Computed values

- Er2B4C in Immm: DFT (r2SCAN) E_form -0.70 eV/atom
- C1 Ge3 Zr5 (21-30) surface in P6_3/mcm, No. 193: DFT (r2SCAN) work function Φ 4.36 eV
- Sb2SiTe4 in R-3m, interstitial Li: a hydrogen-like model (on r2SCAN+rVV10's band mass) (remark: a hydrogen-like estimate) donor ionization energy ΔE_D from the conduction band edge 0.00 eV, depth of the defect's deepest level from the nearer band edge 0.00 eV
- K3 O6 Rb1 Te2 in P-3, No. 147: hybrid DFT (HSE06) theoretical band gap E_g 4.73 eV
- CsLuZnS3 in Cmcm: DD-r2SCANH with spin-orbit coupling bandgap difference (lowest direct − fundamental, DD-r2SCANH) 0.07 eV
- Zr2GaC in P63/mmc, dilute Sc solute: DFT (r2SCAN) solution energy of Sc -0.52 eV, ΔH_sol(Sc) at saturation 0.32 eV, V(cell with one Sc solute) − V(pristine cell) 0.8 Å3
- HfTa2Te6 in C2/m: rev-vdW-DF2 density ρ 8.74 g/cm^3, E_compound − E_competing phases 40 meV per atom, N(E_F) 0.62 per eV per atom
- Y2Be2GeO7 in P-421m: DFT (r2SCAN) average volume per atom 10.9 Å^3/atom [measured: volume 10.94 Å³/atom (diffraction)]
- Cs2CaCl4 in I4/mmm: TDDFT on the F centre (PBE0, in an embedded cluster) TDDFT mean energy of the F-centre absorption band 2.22 eV, TDDFT transition energy of the lowest F-center sub-band 2.10 eV, energy splitting ΔE of the F center's optical absorption band in TDDFT 0.37 eV
- Sr16Y7Bi8GeO48 in P1: r2SCANh (remark: the magnetic order is undecided) largest atom-resolved magnetic moment 0.16 Bohr magnetons, J_s 0.01 T
- Bi17 O36 Tc1 Y6 in P1, No. 1: HSEsol theoretical band gap E_g 2.61 eV
- Sr3Ni4Zn4 in I-43m: DFT (r2SCAN) E_form -0.20 eV/atom
- C3 La2 N6 (1 1 0) surface in C2/c, No. 15: DFT (r2SCAN) E_surf 0.61 J m⁻²
- LaAsO3 in P21/m: hybrid DFT (HSE06) theoretical band gap E_g 3.97 eV
- NaAg7Hf4(PO4)8 in P1: r2SCANh total magnetic moment per atom 0.00 Bohr magnetons per atom
- As1 In4 Sb3 in P-43m, No. 215, Bi_i defect: a hydrogen-like model (on r2SCAN+rVV10's band mass) (remark: a hydrogen-like estimate) E_C − E_D (HSE06) 0.00 eV, deepest defect level from the nearest band edge (HSE06) 0.03 eV
- Ga1 O9 V3 in C2/c, No. 15: DFT (r2SCAN) density ρ 3.12 g/cm^3, E_compound − E_competing phases 5 meV per atom, E_coh 5.67 eV/atom
- Y6Te5Se in C2/m: DFT (r2SCAN) density ρ 6.05 g/cm^3, E_compound − E_competing phases 30 meV per atom, E_coh 4.83 eV/atom, N(E_F) 0.27 per eV per atom
- Ge1 Hf8 Si7 in P-1, No. 2: DFT (r2SCAN) mean E_vac for a set of vacancies 1.98 eV
- chalcopyrite ZnSiAs2: r2SCAN+rVV10 density ρ 4.76 g/cm^3, E_compound − E_competing phases -112 meV per atom, E_coh 3.42 eV/atom [measured: density 4.7 g/cm³ (chalcopyrite)]
- Ag1 Ga1 S1 Se1 in Cc, No. 9: hybrid DFT (HSE06) theoretical band gap E_g 1.78 eV [measured: Ag1 Ga1 S1 Se1 (alloy, I-42d): band gap 2.33 eV (nanostructure, UV-vis absorption edge extrapolation)]
- Mg3 Pt1 in P6_3/mmc, No. 194: DFT (r2SCAN) theoretical band gap E_g 0.00 eV
- Cu1 Na2 P1 in Cmcm, No. 63: DD-r2SCANH with spin-orbit coupling theoretical band gap E_g 1.38 eV
- SrMg3Ga2 in C2/m: DFT (r2SCAN) E_form -0.31 eV/atom